DFT results

compound; space group; system; functional; driving force to decompose in water at pH 14 and 1.23 V [eV per atom]; share of its atoms other than O and H that dissolve or leave as gas at pH 14 and 1.23 V [%]; volume of the solids with oxygen that it turns into at pH 14 and 1.23 V, over its own
Cs6Fe4O9; P1, triclinic; pH: 14; a Pourbaix diagram (r2SCAN+rVV10, with tabulated energies of ions and oxides); 0.42; 60; 0.3